Ti2Ta2Ir5Ni in P4mm
functional: PET-OMat-S (machine-learned potential)
single-crystal elastic constant C11: 189.1 GPa
single-crystal elastic constant C12: 299.1 GPa
single-crystal elastic constant C13: 160.1 GPa
single-crystal elastic constant C33: 407.8 GPa
single-crystal elastic constant C44: 68.52 GPa

zirconium niobium carbide (ZrNbC2) in P-6m2, #187
functional: PET-OMat-S (machine-learned potential)
single-crystal elastic constant C11: 356.6 GPa
single-crystal elastic constant C12: 138.6 GPa
single-crystal elastic constant C13: 109.9 GPa
single-crystal elastic constant C33: 527.7 GPa
single-crystal elastic constant C44: -23.10 GPa

Al2O2Se in I4/mmm, #139
functional: MACE-MPA-0 (machine-learned potential)
single-crystal elastic constant C11: 210.7 GPa
single-crystal elastic constant C12: 106.0 GPa
single-crystal elastic constant C13: 25.73 GPa
single-crystal elastic constant C33: 187.3 GPa
single-crystal elastic constant C44: -24.79 GPa

tantalum tungsten chromium nitride (TaWCrN3) in P-6, #174
functional: MACE-MPA-0 (machine-learned potential)
single-crystal elastic constant C11: 228.9 GPa
single-crystal elastic constant C12: 275.4 GPa
single-crystal elastic constant C13: 224.6 GPa
single-crystal elastic constant C33: 595.9 GPa
single-crystal elastic constant C44: 70.91 GPa

ScInSe2Te in R3m
functional: PET-OMat-S+D3(BJ) (machine-learned potential)
remark: doubtful: the cell is unstable against strain in DFT
single-crystal elastic constant C11: 66.58 GPa
single-crystal elastic constant C12: 52.28 GPa
single-crystal elastic constant C13: 22.67 GPa
single-crystal elastic constant C33: 49.06 GPa
single-crystal elastic constant C44: 0.16 GPa

calcium titanium tin oxide (Ca2TiSnO6) in P4mm, #99
functional: GGA-PBEsol
remark: doubtful: the cell is unstable against strain in DFT
single-crystal elastic constant C11: 270.5 GPa
single-crystal elastic constant C12: 89.58 GPa
single-crystal elastic constant C13: 104.9 GPa
single-crystal elastic constant C33: 112.1 GPa
single-crystal elastic constant C44: -25.41 GPa

SnCdSTe in R3m, #160
functional: PET-OMat-S (machine-learned potential)
single-crystal elastic constant C11: 61.67 GPa
single-crystal elastic constant C12: 33.18 GPa
single-crystal elastic constant C13: 17.76 GPa
single-crystal elastic constant C33: 29.37 GPa
single-crystal elastic constant C44: 0.42 GPa

intermetallic HgSn2 in Fm-3m, #225
functional: DFT-LDA
single-crystal elastic constant C11: 69.06 GPa
single-crystal elastic constant C12: 54.43 GPa
single-crystal elastic constant C44: -7.16 GPa

Ru in Im-3m, #229
functional: DFT-LDA
remark: doubtful: the cell is unstable against strain in DFT
single-crystal elastic constant C11: 72.84 GPa
single-crystal elastic constant C12: 467.7 GPa
single-crystal elastic constant C44: 199.9 GPa

Co2NiSn in F-43m
functional: MACE-MPA-0 (machine-learned potential)
single-crystal elastic constant C11: 163.8 GPa
single-crystal elastic constant C12: 170.9 GPa
single-crystal elastic constant C44: 77.80 GPa

MgZn2PSb in P4mm
functional: PET-OMat-S (machine-learned potential)
single-crystal elastic constant C11: 67.67 GPa
single-crystal elastic constant C12: 19.22 GPa
single-crystal elastic constant C13: 24.87 GPa
single-crystal elastic constant C33: 62.78 GPa
single-crystal elastic constant C44: -39.21 GPa

intermetallic HfAu in Pm-3m, #221
functional: MACE-MPA-0 (machine-learned potential)
single-crystal elastic constant C11: 119.8 GPa
single-crystal elastic constant C12: 128.4 GPa
single-crystal elastic constant C44: 57.12 GPa

titanium germanide (TiGe) in F-43m, #216
functional: PET-OMAD-S (machine-learned potential)
remark: doubtful: the cell is unstable against strain in DFT
single-crystal elastic constant C11: 54.10 GPa
single-crystal elastic constant C12: 66.89 GPa
single-crystal elastic constant C44: -14.43 GPa

nickel silicide (NiSi2) in Fm-3m, #225
functional: GFN1-xTB (tight binding)
single-crystal elastic constant C11: 96.71 GPa
single-crystal elastic constant C12: 97.43 GPa
single-crystal elastic constant C44: 18.15 GPa

Ta in Fm-3m, #225
functional: MACE-MPA-0 (machine-learned potential)
remark: doubtful: the cell is unstable against strain in DFT
single-crystal elastic constant C11: 85.86 GPa
single-crystal elastic constant C12: 230.7 GPa
single-crystal elastic constant C44: -9.11 GPa

Y2TlP3 in P-6m2
functional: PET-OMAD-S (machine-learned potential)
single-crystal elastic constant C11: 116.1 GPa
single-crystal elastic constant C12: 51.00 GPa
single-crystal elastic constant C13: 41.35 GPa
single-crystal elastic constant C33: 156.8 GPa
single-crystal elastic constant C44: -53.90 GPa

titanium silicide (TiSi2) in Fm-3m, #225
functional: GGA-PBE
remark: doubtful: the cell is unstable against strain in DFT
single-crystal elastic constant C11: -0.51 GPa
single-crystal elastic constant C12: 129.5 GPa
single-crystal elastic constant C44: -34.83 GPa

SbAlP2 in R3m
functional: GGA-PBE
single-crystal elastic constant C11: 92.10 GPa
single-crystal elastic constant C12: 33.75 GPa
single-crystal elastic constant C13: 8.91 GPa
single-crystal elastic constant C33: 24.64 GPa
single-crystal elastic constant C44: -10.48 GPa

strontium tin oxide (SrSnO2) in P4mm, #99
functional: rev-vdW-DF2
remark: doubtful: the cell is unstable against strain in DFT
single-crystal elastic constant C11: 82.88 GPa
single-crystal elastic constant C12: 105.6 GPa
single-crystal elastic constant C13: 41.93 GPa
single-crystal elastic constant C33: 31.95 GPa
single-crystal elastic constant C44: 27.54 GPa

ScGd in Pm-3m
functional: SevenNet-0 (machine-learned potential)
remark: not the ground state
single-crystal elastic constant C11: 36.21 GPa
single-crystal elastic constant C12: 44.87 GPa
single-crystal elastic constant C44: 11.37 GPa

intermetallic CuWMoAl in F-43m, #216
functional: SevenNet-l3i5 (machine-learned potential)
single-crystal elastic constant C11: 179.4 GPa
single-crystal elastic constant C12: 180.3 GPa
single-crystal elastic constant C44: 61.25 GPa

In in I4/mmm, #139
functional: PET-OMat-S (machine-learned potential)
single-crystal elastic constant C11: 55.72 GPa
single-crystal elastic constant C12: 17.97 GPa
single-crystal elastic constant C13: 31.09 GPa
single-crystal elastic constant C33: 48.54 GPa
single-crystal elastic constant C44: 22.05 GPa
measured: C11 = 44.5 GPa (single crystal, 293 K), C12 = 40 GPa (single crystal), C13 = 40.5 GPa (single crystal, 293 K), C33 = 44.4 GPa (single crystal, 293 K), C44 = 6.55 GPa (single crystal, 293 K)

ZrRh in Pm-3m
functional: SevenNet-0 (machine-learned potential)
single-crystal elastic constant C11: 156.6 GPa
single-crystal elastic constant C12: 168.5 GPa
single-crystal elastic constant C44: 31.91 GPa

cuprite (Cu2O)
functional: PET-OMAD-S+D3(BJ) (machine-learned potential)
single-crystal elastic constant C11: 136.9 GPa
single-crystal elastic constant C12: 141.6 GPa
single-crystal elastic constant C44: 7.60 GPa
measured: C11 = 116.5 GPa (pulse-echo), C12 = 105 GPa, C44 = 10.9 GPa (4 K, ultrasonic pulse echo)

Bi2YScO6 in P3m1
functional: SevenNet-l3i5 (machine-learned potential)
single-crystal elastic constant C11: 142.4 GPa
single-crystal elastic constant C12: 169.6 GPa
single-crystal elastic constant C13: 101.8 GPa
single-crystal elastic constant C33: 161.7 GPa
single-crystal elastic constant C44: 52.71 GPa

GeO in P4/nmm, #129
functional: rev-vdW-DF2
remark: doubtful: the cell is unstable against strain in DFT
single-crystal elastic constant C11: 108.5 GPa
single-crystal elastic constant C12: 122.6 GPa
single-crystal elastic constant C13: 10.40 GPa
single-crystal elastic constant C33: 44.33 GPa
single-crystal elastic constant C44: 26.49 GPa

bcc Ti
functional: RPBE
remark: doubtful: the cell is unstable against strain in DFT
single-crystal elastic constant C11: 86.06 GPa
single-crystal elastic constant C12: 110.2 GPa
single-crystal elastic constant C44: 42.46 GPa

intermetallic LiZnAuSn in F-43m, #216
functional: PET-OMat-S (machine-learned potential)
single-crystal elastic constant C11: 48.39 GPa
single-crystal elastic constant C12: 60.62 GPa
single-crystal elastic constant C44: 6.48 GPa

GaBO3 in R-3c, #167, on the lattice of InBO3
functional: PET-OMat-S (machine-learned potential)
single-crystal elastic constant C11: 44.28 GPa
single-crystal elastic constant C12: 165.5 GPa
single-crystal elastic constant C13: -6.21 GPa
single-crystal elastic constant C33: 109.3 GPa
single-crystal elastic constant C44: 4.58 GPa

intermetallic TiCoAl2 in I4/mmm, #139
functional: SevenNet-0 (machine-learned potential)
single-crystal elastic constant C11: 193.3 GPa
single-crystal elastic constant C12: 91.99 GPa
single-crystal elastic constant C13: 129.0 GPa
single-crystal elastic constant C33: 189.4 GPa
single-crystal elastic constant C44: 19.74 GPa

Ni in Im-3m
functional: CHGNet 0.3.0 (machine-learned potential)
remark: doubtful: the cell is unstable against strain in DFT
single-crystal elastic constant C11: 143.1 GPa
single-crystal elastic constant C12: 213.4 GPa
single-crystal elastic constant C44: 114.5 GPa

intermetallic AgGaSn in I4mm, #107
functional: MACE-MPA-0 (machine-learned potential)
single-crystal elastic constant C11: 66.38 GPa
single-crystal elastic constant C12: 45.62 GPa
single-crystal elastic constant C13: 44.48 GPa
single-crystal elastic constant C33: 56.88 GPa
single-crystal elastic constant C44: -8.05 GPa